Calculated properties

We ran rev-vdW-DF2 on a neutral vacancy on the Ta sublattice (V(Ta)) in TaSnS2Se2 (P-3m1) (24-site supercell) and found that its DOS within ~0.4 eV of EF is 0.308 states/eV per atom. As measured, Bi1.5In0.5Se3 (alloy, R-3m) has a band gap of 0.6 eV (film, optical). When Bi3InSe6(100) (Cmc21) (11.5-Å-thick slab) is calculated with HSE12s, the calculated band-gap energy is 2.1 eV. When a neutral H interstitial defect (H(i)) in ZrTa2AlC2 (P63/mmc) (48-atom supercell, referenced to the pure elements) is calculated with r²SCAN, the formation energy E_f is 0.3 eV. When BaSrZr2O6 (Imm2) is calculated with r2SCAN+rVV10 (remark: doubtful: it includes the strain energy of another functional's geometry), the mixing enthalpy with respect to Imma SrZrO3 and Imma BaZrO3 is 10.16 meV per atom. When MgRh2Zn3 (P21/m) is calculated with HSE, the DOS within ~0.4 eV of EF is 0.282 states/eV per atom. When VNbO4(110) (C2/m) (7.3-Å-thick slab) is calculated with N12, the maximum local spin moment is 1.762 μB. We ran rVV10 on ZrNbTe4 (C2/m) (remark: without LO-TO splitting) and found that its highest optical phonon frequency at Γ is 217 cm⁻¹. We ran MACE-MPA-0 (machine-learned potential) on a neutral Mg vacancy (4-fold site) in Mg5Zn2In (Fmmm) (32-atom cell, from the pure elements) and found that its formation energy E_f is 1.0 eV. When F substituting for S (next to 3 Cr) in SrCuCrS3 (P21/m) (16.7% F) is calculated with r2SCAN+rVV10, the net spin magnetisation per cell is 7 μB and the maximum local spin moment is 3.320 μB. We ran r²SCAN on BSi2As (I-42d) and found that its calculated direct band gap is 0.269 eV. When a neutral vacancy on the Ta sublattice (V(Ta)) in Ta2Nb5Rh (I4/mmm) (32-site supercell) is calculated with HSE, the DOS within ~0.4 eV of EF is 0.711 states/eV per atom. We ran TM on Sr2MgGa3Sn4 (C222) and found that its DOS within ~0.4 eV of EF is 0.368 states/eV per atom. We ran GGA-PBEsol on a substitutional Al impurity at the Sn site (Al(Sn)) in Au7AgIn2Sn2 (C2/m) (on 1 of 4 sublattice sites) (remark: doubtful) and found that its DOS within ~0.4 eV of EF is 0.365 states/eV per atom. When neutral antisite Ti on the Mo sublattice (Ti(Mo)) in Ti2MoAu (P4/mmm) (32-site supercell) is calculated with GGA-PBEsol, the DOS within ~0.4 eV of EF is 0.918 states/eV per atom. When a neutral vacancy on the Ca sublattice (V(Ca)) in Sr2CaMoN4 (Pmn21) (32-site supercell) is calculated with r²SCAN, the net spin magnetisation per cell is 2 μB and the maximum local spin moment is 0.362 μB. When a substitutional vanadium impurity at the Zr site in ZrSi2 (C2/c) (on 1 of 10 sublattice sites) is calculated with optB88-vdW, the DOS within ~0.4 eV of EF is 0.332 states/eV per atom. We ran GGA-PBEsol on a neutral vacancy on the Sc sublattice (V(Sc)) (site 2 of 2) in LaYSc6 (P-6m2) (24-atom supercell, referenced to the pure elements) and found that its formation energy E_f is 1.5 eV. We ran GGA-PBEsol on a neutral Zn vacancy (site 5 of 5) in Zn5Se3Te2 (R3m) (40-atom cell, from the pure elements) (remark: doubtful) and found that its formation energy E_f is 2.4 eV. We ran r²SCAN on a neutral vacancy on the Al sublattice (V(Al)) in Zr6AlO (R-3) (32-site supercell) and found that its DOS within ~0.4 eV of EF is 0.935 states/eV per atom. When La5Ag3(110) (P4/mmm) (10.6-Å-thick slab) is calculated with MACE-MPA-0 (machine-learned potential), the surface energy per unit area is 0.7 J m⁻². We ran MVS on neutral antisite Ga on the Pd sublattice (Ga(Pd)) in Ca2Pd3Ga (R-3m) (24-site supercell) and found that its DOS within ~0.4 eV of EF is 0.399 states/eV per atom. We ran HSE on MgHfAs2(11-20) (R3m) (3.8-Å-thick slab) and found that its VBM depth below vacuum is 5.4 eV. When a substitutional Ir impurity at the Pt site (Ir(Pt)) in MgLaPt (P4/nmm) (on 1 of 8 sublattice sites) is calculated with optB88-vdW (remark: doubtful: it includes the strain energy of another functional's geometry), the substitution energy E_sub is 0.7 eV. When SrPtNiGa2 (P4/nmm) is calculated with HISS, the DOS within ~0.4 eV of EF is 0.375 states/eV per atom. When Au5Cu(010) (Cmmm) (12.2-Å-thick slab) is calculated with HSE12s (remark: doubtful: it includes the strain energy of another functional's geometry), the surface energy per unit area is 0.9 J m⁻². We ran HSE on a neutral Ga vacancy (8-fold site) in Mg4LaGa3 (P4/mmm) (32-atom cell) and found that its DOS within ~0.4 eV of EF is 0.302 states/eV per atom. When Pd3Zn2O8(100) (C2/m) (9.4-Å-thick slab) is calculated with r2SCAN+rVV10, the VBM depth below vacuum is 7.1 eV. When a substitutional Mg impurity at the Ti site (Mg(Ti)) in Ti2ZnN MAX phase (on 1 of 16 sublattice sites) is calculated with r²SCAN, the substitution energy E_sub is 1.6 eV. We ran PBEsol+D3(BJ) on a neutral N interstitial defect (N(i)) in Sr3GaO (Pm-3m) (40-site supercell) and found that its DOS within ~0.4 eV of EF is 0.635 states/eV per atom. When a neutral vacancy on the In sublattice (V(In)) (site 4 of 7) in In7As3Sb4 (Cm) (42-site supercell) is calculated with r²SCAN, the average outward breathing displacement of the defect's nearest neighbours is -0.460 Å and the displacement d_max of the most displaced host atom is 0.480 Å. When a neutral Ar interstitial defect (Ar(i)) in KMg2Cd2As3 (R-3m) (32-atom supercell, referenced to the pure elements) is calculated with r²SCAN, the formation energy E_f is 2.2 eV. We ran OFR2 on the (100) surface of LaPtGe3 (P2/m) (12.7 Å film) and found that its DOS within ~0.2 eV of EF is 0.418 states/eV per atom.